crystal & symmetry & case & experiment & method & remark & theoretical Eg^dir [eV] \\
\hline
B-Nb2O5 & - & - & Nb2O5 (orthorhombic T-phase, Pbam): band gap 3.42 eV (powder, UV-vis spectroscopy) & PBE+D2 & - & 2.784 \\
cubic CdLu2S4 & Fd-3m & on the lattice of MgLu2S4 & unstrained CdLu2S4 (Fd-3m): band gap 2.5 eV (powder, 300 K, optical) & GGA-PBEsol & doubtful & 0.901 \\
PbSi5N8 & I-4 & - & - & revPBE & - & 2.478 \\
rhombohedral LaLuAl2O6 & R32 & - & - & GGA-PBE & - & 5.052 \\
hexagonal GeS & P6_3mc & - & GeS (Pnma): smallest direct gap 1.6 eV (single crystal, room-temperature absorption) & vdW-DF-C09 & - & 1.010 \\
tetragonal InScN2 & P-4m2 & - & - & SCAN & - & 2.221 \\
trigonal HfPI & P3m1 & - & - & HSE06 & - & 2.707 \\
Mg2SnSiN4 & C2 & +3.6% biaxial strain in the (001) plane, other dimensions held & - & PBE0@PBE & - & 3.649 \\
trigonal Al2SeS & P3m1 & on the lattice of Ga2SeS & - & LDA & - & 2.051 \\
tetragonal Hf3ZrSe8 & P-4m2 & - & - & LAK & - & 0.666 \\
tetragonal NaLaSn2O6 & P4/mmm & - & - & GGA-PBEsol & - & 2.191 \\
gamma-P3N5 & - & -3.6% biaxial strain in the (001) plane, other dimensions held & - & LDA & - & 2.885 \\
trigonal MgCd2ZnS4 & P3m1 & - & - & PBE0 & - & 3.405 \\
SiGe & Pm & - & - & HSE06@PBE & - & 1.094 \\
monoclinic Pb5CdTe6 & C2/m & +4.5% uniaxial strain along [010] & - & HSEsol & - & 1.255 \\
trigonal YInGa2O6 & P-3m1 & +3% biaxial strain in the (0001) plane & - & LDA & - & 2.104 \\